DFT results

Compound  Symmetry  Case  Theory  Result  expt.
FeCoSi  Pnma  -  r2SCAN  shear modulus G 51 GPa; Young's modulus E 140 GPa  -
MnFeSi2  P21  (001) surface  r2SCAN  surface energy per unit area 1.9 J/m2  -
Ba2PBr  R-3m  -  r2SCAN+rVV10  theoretical energy band gap 1.4 eV  -
K2CuP  Cmcm  (110) surface  r2SCAN  surface energy per unit area 0.4 J/m2  -
ZnSiAsP  I212121  -  HSE06, with r2SCAN's spin-orbit correction  theoretical bandgap of the PV cell absorber 1.76 eV  -
Dy6Mn23  No. 225  -  r2SCAN  bulk modulus 68 GPa  -
K2Cu(CO3)2  No. 43  -  r2SCAN+rVV10  total magnetic moment per atom 0.1 μ_B/atom  -
Fe2Co2Ge  No. 166  -  r2SCAN+DMFT at 600 K with a fixed double counting  proportion of states on the magnetic ions at the poorer edge of the DMFT band gap, defined as 0 if the gap is absent or set by a broad band 0.00 %; average long-lived magnetic moment of the Fe atoms from DMFT 2.21 Bohr magnetons  -
BaMn2O4  No. 60  double counting: following, bands: pbesol, kelvin: 600  PBEsol+DMFT at 600 K, paramagnetic  paramagnetic DFT+DMFT gap 2.33 eV; largest dynamically screened local magnetic moment along a single axis in the paramagnetic phase (DMFT) 3.88 Bohr magnetons; largest DMFT instantaneous on-site magnetic moment (z component) 3.96 Bohr magnetons  -
cubic sodium sulphide  -  -  the RPA on formation and cohesion (on r2SCAN's orbitals)  E_coh (RPA) 2.91 eV atom⁻¹; formation energy E_f at the RPA level -1.33 eV atom⁻¹  cohesive energy = 207.4 kcal/mol, or 2.998 eV per atom (antifluorite), formation enthalpy = -365 kJ/mol (298 K, thermochemical tables)
CaMgSi (calcium magnesium silicide)  No. 129  (001)-oriented surface  r2SCAN  surface energy per unit area 0.6 J/m2  -
Pb3TiO5  P21  -  r2SCAN+rVV10  E_f -2.0 eV atom⁻¹  -
Ti5O2  C2/c  (510) surface  r2SCAN  surface energy per unit area 2.0 J/m2  -
TiSn2O6  P42/mnm  -  G0W0 with the Bethe-Salpeter equation (from r2SCAN)  theoretical optical gap E_opt from G_0W_0 plus the Bethe-Salpeter equation 3.44 eV; lowest direct exciton energy (G0W0+BSE) 3.44 eV; theoretical exciton binding energy included in the optical gap 0.50 eV  -
rutile chromium dioxide  No. 136  -  r2SCAN  density 4.94 g/cm^3; formation energy with respect to competing phases -25 meV atom⁻¹; energy of cohesion 5.24 eV atom⁻¹; density of states at the Fermi energy 0.14 per eV per atom  density = 4.83 g/cm³ (rutile), cohesive energy = 5.16 eV per atom
Sr4Sb2O  No. 139  -  r2SCAN+rVV10  E_f -1.5 eV atom⁻¹  -